formula, symmetry, system, method, remark, result, expt.
TiFe, Pm-3m, +2.4% biaxial strain in the (001) plane, DFT (PBEsol), -, average electron speed at the Fermi level 4.217 10⁵ m/s; strain energy 20.54 meV per atom; mean in-plane normal stress in the tension-positive convention 10.57 GPa, -
vacancy-ordered double perovskite Cs2WCl6, Fm-3m, -, DFT (PBE), -, V/N 32.7 Å³/atom, "volume = 29.87 Å³/atom (293 K, diffraction)"
tetragonal PbTiO3, P4mm, -, vdW-DF, doubtful: it relaxed to a cell whose proportions differ from the given one's by over 8%, V/N 14.7 Å³/atom, volume = 12.63 Å³/atom (diffraction)
InGa3Se4, P3m1, -, PBE+D3(BJ), -, V/N 25.6 Å³/atom, -